[DFT-PBEsol] Pt2In3Al [Cmmm], (010) surface, 6.3 Å film: calculated Eg = 0.00 eV
[HSE06@PBE] Zn6SeSTe4 [C2, #5]: calculated Eg = 2.00 eV
[DFT-HSE06] Pb2SnSe3 [P-3m1], (11-20) surface, 6.4 Å film: calculated Eg = 0.00 eV; vs measured: Pb2SnSe3 (alloy, Fm-3m): band gap 0.1 eV (film, doped, 2 K, infrared Landau-level magneto-spectroscopy)
[DFT-r2SCAN] RuIrO4 [P-421m, #113]: calculated Eg = 0.00 eV
[rVV10] InAl2P3 [P3m1, #156], freestanding sheet, 2-layer stack: calculated Eg = 0.00 eV
[DFT-PBE] YScInN3 [I4mm, #107], (110) slab, d_slab = 4.7 Å: calculated Eg = 0.53 eV
[DFT (LDA)] NbSSe [P3m1, #156], freestanding sheet, 2-layer stack: calculated Eg = 0.00 eV
[PBE+D3(BJ)] WMoS4 [P-6m2]: calculated Eg = 0.81 eV; vs measured: WMoS4 (alloy, P63/mmc): band gap 1.4 eV (photoluminescence at ambient conditions)
[DFT-HSE06] LiSbSe2 [P4/nmm, #129], freestanding sheet, 1 monolayer (remark: doubtful: the gap is so narrow that the bands may be crossed or inverted): calculated Eg = 0.08 eV
[HSE06@PBE] CaSrF4 [R-3m], (11-20) surface, 5.9 Å film: calculated Eg = 7.29 eV
[HSE06@PBE] CaZnF4 [I41/a], (001) surface, 8.2 Å film: calculated Eg = 7.52 eV
[DFT-r2SCAN] ordered Hf0.5Zr0.5N [I41/amd, #141], (001) slab, d_slab = 9.1 Å: calculated Eg = 0.00 eV
[HSEsol] hawleyite (CdS): calculated Eg = 1.91 eV; vs measured: band gap 2.5 eV (β, zincblende)
[PBE+D3(BJ)] wurtzite GeC [P63mc, #186], (10-10) slab, slab thickness 14.0 Å, H-passivated: calculated Eg = 2.52 eV
[DFT-PBE] SnSi2CGe2 [Imm2, #44]: calculated Eg = 0.00 eV
[DFT-PBEsol] ordered Sn0.75Si0.25O2 [P2/m, #10]: calculated Eg = 1.46 eV
[DFT-r2SCAN] HfMoN2 [P-6]: calculated Eg = 0.00 eV
[DFT-r2SCAN] ordered HfSn0.5Si0.5O4 [I-4m2, #119]: calculated Eg = 4.21 eV
[DFT-PBEsol] ordered BiSbSe1.5Te1.5 [Cm, #8], (010) slab, d_slab = 6.3 Å: calculated Eg = 0.27 eV
[DFT-PBE] ullmannite (NiSbS), (001) slab, d_slab = 8.9 Å: calculated Eg = 0.00 eV; vs measured: bulk NiSbS (P213): band gap 0 eV (metallic, no gap)
[DFT-r2SCAN] lautite (CuAsS) [Pnma], (001) surface, 8.2 Å film: calculated Eg = 0.00 eV
[HSE06@PBE] SiO2 [P21, #4], (100) slab, d_slab = 8.7 Å: calculated Eg = 7.05 eV; vs measured: bulk SiO2 (phase not stated): band gap 9.0 eV (indirect)
[LDA+SOC] LaSe, (001) film, about 9 Å thick, with Sc for the outermost La: calculated Eg = 0.00 eV
[PBE0@PBE] Al2PAs [C2]: calculated Eg = 2.56 eV